Computed values

With DFT (PBE), we obtain for Ge2TiSnO6 (space group P4mm) a hole mass (harmonic mean over directions) of 0.765 m_e.

Calculations on cuprite cuprous oxide ((001) in-plane biaxial strain of +2.4%) with RPBE yield a lowest optical phonon at the zone centre (negative if imaginary) of 67.72 cm⁻¹.

Calculations on orthorhombic tridymite (silica) (space group C2221) (+1.5% [010] uniaxial strain) with DFT (PBEsol) yield a longest distance from Si to its first shell of neighbours of 1.621 Å and a mean transverse strain of -0.206 %.

With GW (G0W0 from PBE), we obtain for tetragonal germanium dioxide a computed band gap of 3.05 eV. As measured, it has a band gap of 4.68 eV (rutile, 10 K, optical absorption).

With AM05, we obtain for CuZnTe2 (space group Pmc21) (remark: doubtful: it includes the strain energy of another functional's geometry) a formation energy of -0.15 eV per atom.

Calculations on Sn2GeSi (space group C2/m) with vdW-DF-cx yield a formation energy of 0.11 eV per atom.

With DFT (PBE), we obtain for manganese(II) fluoride (MnF2) (space group P42/mnm) (keeping the NiF2 lattice) a largest spin moment on one atom of 4.465 μB. In experiments on unstrained MnF2 (rutile, P42/mnm), the ordered moment is 5 μB (for Mn).

Calculations on anatase-type ZrO2 (space group I41/amd) with MACE-MPA-0 (machine-learned potential) yield a volume of 15.0 Å³ per atom. When ZrO2 (P21/c) is measured, the volume is 11.74 Å³/atom (diffraction).

Calculations on TiNiCuAl (space group P4mm) with PET-OMat-S (machine-learned potential) (remark: without LO-TO splitting) yield a highest zone-center phonon of 291 cm⁻¹.

With PBE0@PBE, we obtain for zinc-blende AlAs (space group F-43m) (-0.8% biaxial strain in the (110) plane) a computed band gap of 2.64 eV. In experiments on unstrained AlAs (zinc blende, F-43m), the band gap is 2.2 eV (300 K).

With SevenNet-l3i5 (machine-learned potential), we obtain for hawleyite (cadmium sulfide) ((111) in-plane biaxial strain of -1.5%) a volume of 25.8 Å³ per atom. In experiments on unstrained CdS (F-43m), the volume is 24.81 Å³/atom (diffraction).

With revPBE, we obtain for Sr2HfSnO6 (space group I4/m) (remark: doubtful: it includes the strain energy of another functional's geometry) a formation energy of -2.60 eV per atom.

With DFT (PBE), we obtain for alpha′-Ag3In (space group Pm-3m) (+0.8% biaxial strain in the (111) plane) (remark: without LO-TO splitting) a highest zone-center phonon of 140 cm⁻¹.

Calculations on Fe4Co3Ni (space group P4/mmm) (P4/mmm-type order, 50% pairs of dissimilar atoms) with EAM (force field) yield a volume of 11.4 Å³ per atom.

Calculations on Mn9CdZn2O16 (space group C2) with r2SCAN meta-GGA yield a magnetic moment of 0.18 μB per atom.

Calculations on K2HgO2 (space group I4/mmm) (-1% uniaxial strain along [110]) with DFT (PBEsol) yield a mean transverse strain of 0.158 %.